Simulation summary

VW2Se4Te2 in P3m1 was studied in r2SCAN+rVV10, where its total magnetic moment per atom equals 0.11 μ_B/atom.
BaSiTe3 in C2/m was studied in PBEsol+D3(BJ) (remark: doubtful: it includes the strain energy of another functional's geometry), where its heat of formation equals -0.64 eV per atom.
WCo3Si5 in I-4m2 was studied in GFN1-xTB (tight binding), where its polycrystalline shear modulus in the Voigt-Reuss-Hill approximation equals 52.39 GPa, its aggregate Young's modulus Y (VRH) equals 142.6 GPa, its C11 equals 251.5 GPa, its C12 equals 121.2 GPa, its C13 equals 142.6 GPa and its C33 equals 221.4 GPa.
Pb2HgS2I2 in C2/m was studied in rev-vdW-DF2, where its cell volume per atom equals 32.4 Å³ per atom.
Within HSE06+D3(BJ), C4H2N2O4 in P21/c (at p = 6 GPa) is found to have a calculated electronic band gap of 3.55 eV.
Ba4TaNbO9 in P3c1 was studied in MACE-MPA-0 (machine-learned potential), where its incompressibility equals 66 GPa.
Within HSE06, BaAlBO3F2 in P63/m (at p = 4 GPa) is found to have a calculated direct gap Eg,dir of 8.868 eV. Experimentally, BaAlBO3F2 (P-62c) at ambient pressure has an optical gap of 7.52 eV (UV absorption edge).
Within SevenNet-l3i5 (machine-learned potential), Ni3AuCu2Sn2 in Amm2 is found to have a cell volume per atom of 14.6 Å³ per atom.
Cd4MnPd5 in P4/mmm was studied in SevenNet-l3i5 (machine-learned potential) (remark: not the ground state), where its polycrystalline shear modulus in the Voigt-Reuss-Hill approximation equals 27.14 GPa, its aggregate Young's modulus Y (VRH) equals 75.24 GPa, its C11 equals 132.0 GPa, its C12 equals 88.07 GPa, its C13 equals 105.4 GPa and its C33 equals 139.0 GPa.
Zr4Co2NiZn in R-3m was studied in SevenNet-l3i5 (machine-learned potential), where its incompressibility equals 137 GPa.
elemental ruthenium in Im-3m was studied in r²SCAN, where its mean density of states in a window of roughly ±0.2 eV centred on EF equals 1.846 states/eV per atom, its Fermi velocity averaged over the Fermi surface equals 3.892 10⁵ m/s and its E − E_fcc equals 534.6 meV/atom.
Mg3HgZnS5 in R3m ((11-20) in-plane biaxial strain of +1.5%) was studied in SevenNet-l3i5 (machine-learned potential), where its cell volume per atom equals 23.7 Å³ per atom.
B2 IrAl in Pm-3m (at p = 8 GPa) was studied in vdW-DF-cx (remark: without LO-TO splitting), where its ω_max(Γ) equals 312 1/cm.
Within TM, SrCoCdGa2 in P4/mmm (using the SrCoZnGa2 cell parameters) is found to have a R at 589 nm of 52.28 %, a refractive index n (λ = 589 nm) of 4.314, an optical extinction coefficient at a wavelength of 589 nm of 2.814, a refractive index n (λ = 193 nm) of 1.076 and an optical extinction coefficient at a wavelength of 193 nm of 1.990.
Within HSE06, Mn2CuGaN in P4/mmm (remark: not the ground state) is found to have a largest single-site spin moment (m_max) of 3.853 μB.
Hg3Zn2S5 in Cm was studied in AM05, where its directional harmonic mean hole mass ⟨1/mh*⟩⁻¹ equals 0.190 m_e.